A freestanding sheet of ScBiSb2Te6 (space group No. 6) (layer count 1) was studied in DFT (LDA), where its calculated smallest direct gap equals 1.155 eV.

In experiments on GeSe (Pnma), the smallest direct gap is 1.52 eV (nanostructure, 4 layers, diffuse reflectance). Within r²SCAN+rVV10, a freestanding sheet of orthorhombic germanium monoselenide (layer count 1) is found to have a calculated smallest direct gap of 1.259 eV.

Within DFT (PBEsol), the (100) facet of Cd2MgSe3 (space group No. 119) (slab thickness = 10.7 Å) is found to have a calculated smallest direct gap of 1.599 eV.

Within DFT (PBEsol), KAgBr2 (space group No. 164) is found to have a calculated smallest direct gap of 2.228 eV.